Calculated properties

1. UIrSi3 [I4mm, tetragonal]: PBEsol+SOC (remark: doubtful) magnetic moment per atom 0.31 Bohr magnetons per atom [measured: saturation moment per atom 0.132 μB (single crystal, in a saturating field, along c, 2 K, magnetisation)]
2. Sr3Zn11 [C2/m, monoclinic], O_i^{0}, 28-atom host supercell: HSE03 density of states within about 0.4 eV of the Fermi energy 0.314 states/eV per atom
3. Pt4Pd3 [Immm], (010) surface, 7.8 Å film: HISS computed band-gap energy 0.00 eV
4. TiTe2 (titanium ditelluride) [P63mc, hexagonal], S_Te (site 1 of 2), on 1 of 16 sublattice sites: rVV10 density of states within about 0.4 eV of the Fermi energy 0.549 states/eV per atom
5. BaSr4Zn [P4/mmm, tetragonal], Al_Zn, on 1 of 4 sublattice sites: BEEF-vdW (remark: doubtful: it includes the strain energy of another functional's geometry) substitution energy E_sub 0.25 eV
6. Mg3Ir2RhGa3 [P-62m, hexagonal]: r2SCAN enthalpy of formation -0.53 eV per atom
7. Ga3AlP2Sb2 [R3m], (11-20) surface, 8.2 Å film: PBEsol E_vac − E_CBM 4.11 eV
8. MnPd8 [I4/mmm, tetragonal], (110) surface plane, t_film = 11.6 Å: HSE06 computed band-gap energy 0.00 eV
9. A15 Nb3Pt [Pm-3n, cubic], Zn_Nb, on 1 of 24 sublattice sites: HSE06 density of states within about 0.4 eV of the Fermi energy 0.710 states/eV per atom
10. Mg2CoSn [P63/mmc, hexagonal], In_Sn, on 1 of 8 sublattice sites: MACE-MPA-0 (machine-learned potential) substitution energy E_sub 0.38 eV
11. AgCN4H4 [P-1], neutral N-on-Ag antisite, 40-atom cell: r2SCAN+D3(BJ) mean radial displacement of the defect's first coordination shell (positive outward) 0.059 Å, maximum host-atom displacement 1.431 Å
12. Ti4VGe3 [I4/mcm, tetragonal], (101) surface plane, t_film = 8.8 Å: r2SCAN work function Φ 3.84 eV
13. Ag2In2GeO6 [C2/m, monoclinic]: r2SCAN electron effective mass 0.39 mₑ
14. Nb4ZnC2P [P-6m2, hexagonal], V_P^{0}, pure-element reservoirs, 32-atom supercell: PET-MAD-S 1.6 (machine-learned potential) formation energy E_f 2.74 eV
15. gamma-gadolinium trihydride, Li_i^{0}, 24-atom supercell, Gd-rich conditions: HSE06 (remark: doubtful: it includes the strain energy of another functional's geometry) formation energy E_f 0.78 eV
16. YLuNi2In4 [Amm2, orthorhombic]: optB86b-vdW density of states within about 0.4 eV of the Fermi energy 0.465 states/eV per atom
17. RuRh2Co [P4/mmm, tetragonal]: PBEsol+DMFT largest screened d-shell local moment in the paramagnetic phase 1.002 μB, largest unscreened (instantaneous) d-shell local moment 1.727 μB
18. Sc2CoSi2 [C2/m, monoclinic], V_Sc^{0} (6-fold site), 30-atom host supercell: PBEsol density of states within about 0.4 eV of the Fermi energy 0.635 states/eV per atom
19. LaNiSiN [P4/nmm, tetragonal], V_Ni^{0}, 32-atom host supercell: HSE06 density of states within about 0.4 eV of the Fermi energy 0.307 states/eV per atom
20. Nb3Mo4 [R3m, rhombohedral], V_Nb^{0} (site 2 of 3), 28-atom host supercell: r2SCAN+SOC density of states within about 0.4 eV of the Fermi energy 0.669 states/eV per atom
21. BaO (barium monoxide) [P63/mmc, hexagonal], (10-10) surface plane, t_film = 15.6 Å: PBEsol ionization energy 2.82 eV [measured: BaO (Fm-3m): ionisation energy 5 eV (photoemission threshold)]
22. W2Pt4Ni3 [C2/m, monoclinic]: r2SCAN-L density of states within about 0.2 eV of the Fermi energy 0.469 states/eV per atom
23. ordered Mg0.5Cd0.5S0.5Se0.5 [Pmc21, orthorhombic]: r2SCAN+D4 atomic volume 25.4 Å³ per atom
24. ordered Cd0.2Hg0.4Zn0.4Se [Imm2, orthorhombic], (100) surface plane, t_film = 6.2 Å: PBEsol E_surf 0.33 J m⁻²
25. CaLaCo4Ge4 [P4/mmm, tetragonal], (101) surface plane, t_film = 7.4 Å: r2SCAN work function Φ 4.34 eV
26. TiTaSb [I4/mmm, tetragonal], (100) surface plane, t_film = 8.0 Å: LDA (remark: doubtful: it includes the strain energy of another functional's geometry) E_surf 1.90 J m⁻²
27. ZnSb2 [P43212], (001) surface, 10.5 Å film: LDA (remark: doubtful: it includes the strain energy of another functional's geometry) E_surf 0.38 J m⁻²
28. Sc2Pt4AlGe [Amm2, orthorhombic]: r2SCAN+SOC (remark: doubtful: it includes the strain energy of another functional's geometry) enthalpy of formation -1.12 eV per atom
29. UWC2 [Pnma, orthorhombic], (010) surface plane, t_film = 8.0 Å: PBEsol work function Φ 3.50 eV
30. Ba2Lu2O5 [Ima2, orthorhombic]: SCAN+rVV10 computed largest gap near EF 2.461 eV, computed occupied-unoccupied gap 2.461 eV
31. ZnIr2Pd5 [Imma, orthorhombic]: PBEsol atomic volume 14.2 Å³ per atom
32. Ce2GeCl2 [P-3m1]: rev-vdW-DF2 atomic volume 27.9 Å³ per atom